Calculated properties

beta-LiPb (Pm-3m) was studied in PBEsol, where its crystallographic density D$_x$ equals 8.262 g/cc, its mean NN distance equals 3.035 Å, its lattice parameter along the a axis equals 3.504 Å and its avg. NN distance at the Pb site (8 neighbors) equals 3.035 Å. Measurements on it find a = 3.529 Å (CsCl (B2) type, powder, X-ray diffraction).

CaCNi3 (Pm-3m) was studied in PBE, where its crystallographic density D$_x$ equals 6.110 g/cc, its mean NN distance equals 2.143 Å, its lattice parameter along the a axis equals 3.958 Å and its avg. NN distance at the Ca site (12 neighbors) equals 2.799 Å.

cubic NaV$_2$O$_4$ (Fd$\bar{3}$m, cubic) was studied in r2SCAN, where its crystallographic density D$_x$ equals 4.042 g/cc, its mean NN distance equals 2.006 Å, its lattice parameter along the a axis equals 8.530 Å and its avg. NN distance at the Na site (4 neighbors) equals 2.122 Å.

Rb2OsBr6 (Fm-3m) was studied in PBEsol, where its crystallographic density D$_x$ equals 5.060 g/cc, its mean NN distance equals 2.739 Å, its lattice parameter along the a axis equals 10.33 Å and its avg. NN distance at the Rb site (12 neighbors) equals 3.655 Å. As measured, Rb2OsBr6 (Fm-3m) has a = 10.39 Å.

Within PBEsol, tetragonal ordered Sc$_{0.8}$Ga$_{0.2}$N (I4/m, tetragonal) is found to have a crystallographic density D$_x$ of 4.888 g/cc, a mean NN distance of 2.201 Å, a lattice parameter along the a axis of 6.992 Å, a lattice constant c of 4.441 Å and an avg. NN distance at the Ga site (6 neighbors) of 2.209 Å.

Within PBE+D3(BJ), rhombohedral ordered LiGaSe$_{1.5}$Te$_{0.5}$ (R3m, rhombohedral) is found to have a crystallographic density D$_x$ of 4.806 g/cc, a mean NN distance of 2.570 Å, a lattice parameter along the a axis of 3.698 Å, a lattice constant c of 45.33 Å and an avg. NN distance at the Li site (4 neighbors) of 2.625 Å.

cubic HAlO$_2$ (Pa$\bar{3}$, cubic) (+2.4% [001] uniaxial strain) was studied in r2SCAN, where its crystallographic density D$_x$ equals 3.650 g/cc, its mean NN distance equals 1.371 Å, its shortest center-to-vertex distance in the O coordination polyhedron equals 1.182 Å, its maximum first-shell bond length around oxygen equals 1.182 Å and its mean transverse strain ε$_{trans}$ equals -0.441 %. Experimentally, unstrained HAlO2 (diaspore, Pnma) has a density of 3.4 g/cm³ (specific gravity).

Within rev-vdW-DF2, HfPtSSe3 (Pm) is found to have a crystallographic density D$_x$ of 8.003 g/cc, a mean NN distance of 2.515 Å, a lattice parameter along the a axis of 6.067 Å, a b-axis length of 3.699 Å, a lattice constant c of 11.90 Å and a β angle of the conventional unit cell of 93.34 °.

Within PBEsol, orthorhombic Y$_3$InN$_4$ (Pmmm, orthorhombic) is found to have a crystallographic density D$_x$ of 6.531 g/cc, a mean NN distance of 2.392 Å, a lattice parameter along the a axis of 3.413 Å, a b-axis length of 4.832 Å, a lattice constant c of 6.746 Å and an avg. NN distance at the Y site (6 neighbors) of 2.404 Å.

Within PBE, monoclinic In$_{10}$GaPb (C2, monoclinic) is found to have a crystallographic density D$_x$ of 7.198 g/cc, a mean NN distance of 3.293 Å, a lattice parameter along the a axis of 11.60 Å, a b-axis length of 5.768 Å, a lattice constant c of 10.34 Å and a β angle of the conventional unit cell of 108.1 °.

orthorhombic PtCoSi$_2$ (Pmc2$_1$, orthorhombic) was studied in PBE, where its crystallographic density D$_x$ equals 9.569 g/cc, its mean NN distance equals 2.309 Å, its lattice parameter along the a axis equals 3.395 Å, its b-axis length equals 5.960 Å, its lattice constant c equals 5.320 Å and its avg. NN distance at the Co site (10 neighbors) equals 2.522 Å.

B20 RuGe (P2$_1$3, cubic) was studied in LDA, where its crystallographic density D$_x$ equals 10.45 g/cc, its mean NN distance equals 2.430 Å, its lattice parameter along the a axis equals 4.797 Å and its avg. NN distance at the Ru site (13 neighbors) equals 2.744 Å. Experimentally, RuGe (P213) has a = 4.85 Å (cubic).

Within PBEsol, rhombohedral ordered GaP$_{0.25}$As$_{0.5}$Sb$_{0.25}$ (R3m, rhombohedral) is found to have a crystallographic density D$_x$ of 5.144 g/cc, a mean NN distance of 2.440 Å, a lattice parameter along the a axis of 4.049 Å, a lattice constant c of 39.67 Å and an avg. NN distance at the Ga site (4 neighbors) of 2.482 Å.

Within PBEsol, orthorhombic W$_2$In$_2$GaC (Amm2, orthorhombic) is found to have a crystallographic density D$_x$ of 10.95 g/cc, a mean NN distance of 2.508 Å, a lattice parameter along the a axis of 2.919 Å, a b-axis length of 2.842 Å, a lattice constant c of 24.83 Å and an avg. NN distance at the Ga site (2 neighbors) of 2.710 Å.

Within PBE+D3(BJ), trigonal ordered GaSe$_{0.75}$S$_{0.25}$ (P3m1, trigonal) is found to have a crystallographic density D$_x$ of 4.781 g/cc, a mean NN distance of 2.435 Å, a lattice parameter along the a axis of 3.726 Å, a lattice constant c of 15.83 Å and an avg. NN distance at the Ga site (4 neighbors) of 2.443 Å.

Within PBE+D3(BJ), W4S3Se5 (P3m1) (P3m1 order with 15% unlike pairs) is found to have a crystallographic density D$_x$ of 8.972 g/cc, a mean NN distance of 2.473 Å, a lattice parameter along the a axis of 3.232 Å and a lattice constant c of 25.10 Å.

Within PBEsol, cubic Nb$_6$BiSb (Pm$\bar{3}$, cubic) (-1% isotropic strain within the (001) plane) is found to have a crystallographic density D$_x$ of 10.23 g/cc, a mean NN distance of 2.674 Å, a shortest center-to-vertex distance in the Bi coordination polyhedron of 2.923 Å, a maximum first-shell bond length around bismuth of 2.958 Å and a strain perpendicular to the (001) plane of 0.668 %.

Within PBEsol, orthorhombic CdSTe$_4$ (Pmn2$_1$, orthorhombic) is found to have a crystallographic density D$_x$ of 5.864 g/cc, a mean NN distance of 2.690 Å, a lattice parameter along the a axis of 8.281 Å, a b-axis length of 7.879 Å, a lattice constant c of 5.685 Å and a mean distance between the Te site and its first-shell neighbors of 2.721 Å.

orthorhombic Sc$_2$O$_3$ (Pbcn, orthorhombic) was studied in PBEsol, where its crystallographic density D$_x$ equals 4.114 g/cc, its mean NN distance equals 2.058 Å, its lattice parameter along the a axis equals 7.703 Å, its b-axis length equals 5.304 Å, its lattice constant c equals 5.450 Å and its avg. NN distance at the Sc site (6 neighbors) equals 2.123 Å. In the lab, Sc2O3 (cubic, Ia-3) shows a density of 3.864 g/cm³ (298 K).

Within PBE+D3(BJ), cubic CuSe (Fm$\bar{3}$m, cubic) is found to have a crystallographic density D$_x$ of 7.256 g/cc, a mean NN distance of 2.536 Å, a lattice parameter along the a axis of 5.072 Å and a minimum distance from Cu to any other atom of 2.536 Å. As measured, CuSe (klockmannite (α), P63/mmc) has a density of 5.99 g/cm³.

Within PBEsol, orthorhombic RbCaI$_3$ (Pnma, orthorhombic) is found to have a crystallographic density D$_x$ of 4.172 g/cc, a mean NN distance of 3.199 Å, a lattice parameter along the a axis of 10.31 Å, a b-axis length of 4.600 Å, a lattice constant c of 17.00 Å and an avg. NN distance at the Ca site (6 neighbors) of 3.107 Å.

Within PBE, tetragonal Pb$_4$HgS$_5$ (I$\bar{4}$m2, tetragonal) is found to have a crystallographic density D$_x$ of 5.726 g/cc, a mean NN distance of 2.798 Å, a lattice parameter along the a axis of 4.562 Å, a lattice constant c of 33.15 Å and an avg. NN distance at the Pb site (4 neighbors) of 2.869 Å.

Within rev-vdW-DF2, HgTl2C2 (P-3m1) is found to have a crystallographic density D$_x$ of 11.18 g/cc, a mean NN distance of 2.475 Å, a lattice parameter along the a axis of 3.572 Å, a lattice constant c of 8.512 Å and an avg. NN distance at the Hg site (6 neighbors) of 2.371 Å.

Within r2SCAN, wurtzite AlP is found to have a crystallographic density D$_x$ of 2.348 g/cc, a mean NN distance of 2.367 Å, a lattice parameter along the a axis of 3.862 Å, a lattice constant c of 6.346 Å and a minimum distance from Al to any other atom of 2.367 Å. When AlP (cubic, F-43m) is measured, the density is 2.4 g/cm³ (300 K).

rhombohedral ordered MgSn$_{0.5}$Ge$_{0.5}$O$_3$ (R3, rhombohedral) was studied in PBEsol, where its crystallographic density D$_x$ equals 5.378 g/cc, its mean NN distance equals 1.955 Å, its lattice parameter along the a axis equals 5.134 Å, its lattice constant c equals 13.63 Å and its avg. NN distance at the Mg site (3 neighbors) equals 2.030 Å.

rock-salt MgS was studied in PBEsol, where its crystallographic density D$_x$ equals 2.690 g/cc, its mean NN distance equals 2.591 Å, its lattice parameter along the a axis equals 5.182 Å and its avg. NN distance at the S site (6 neighbors) equals 2.591 Å. Experiment gives it a density of 2.68 g/cm³ (cubic, 298 K) and a = 5.203 Å (rock salt, 300 K, X-ray diffraction).

Within PBEsol, hexagonal YGaSi (P$\bar{6}$2m, hexagonal) is found to have a crystallographic density D$_x$ of 5.386 g/cc, a mean NN distance of 2.596 Å, a lattice parameter along the a axis of 7.053 Å, a lattice constant c of 4.009 Å and an avg. NN distance at the Si site (4 neighbors) of 2.689 Å.

Within PBEsol, tetragonal MnFePt$_6$ (P4/mmm, tetragonal) is found to have a crystallographic density D$_x$ of 18.42 g/cc, a mean NN distance of 2.720 Å, a lattice parameter along the a axis of 5.460 Å, a lattice constant c of 3.873 Å and an avg. NN distance at the Pt site (12 neighbors) of 2.733 Å.

AgPt2ScO4 (Immm) was studied in PBEsol, where its crystallographic density D$_x$ equals 10.53 g/cc, its mean NN distance equals 2.024 Å, its lattice parameter along the a axis equals 3.861 Å, its b-axis length equals 3.946 Å, its lattice constant c equals 12.56 Å and its avg. NN distance at the Sc site (8 neighbors) equals 2.291 Å.

NiCuSn2 (P3m1) was studied in PBEsol, where its crystallographic density D$_x$ equals 8.569 g/cc, its mean NN distance equals 2.553 Å, its lattice parameter along the a axis equals 3.997 Å, its lattice constant c equals 15.12 Å and its avg. NN distance at the Ni site (8 neighbors) equals 2.575 Å.

monoclinic NiTi$_2$S$_4$ (C2/m, monoclinic) was studied in PBE, where its crystallographic density D$_x$ equals 4.163 g/cc, its mean NN distance equals 2.382 Å, its lattice parameter along the a axis equals 12.74 Å, its b-axis length equals 3.398 Å, its lattice constant c equals 5.869 Å and its β angle of the conventional unit cell equals 117.4 °.

Within PBE, rhombohedral Rb$_6$OBr$_4$ (R$\bar{3}$c, rhombohedral) is found to have a crystallographic density D$_x$ of 3.261 g/cc, a mean NN distance of 3.045 Å, a lattice parameter along the a axis of 13.36 Å, a lattice constant c of 16.76 Å and a mean distance between the Rb site and its first-shell neighbors of 2.757 Å. Experimentally, it has a = 13.078, c = 16.466 Å (diffraction).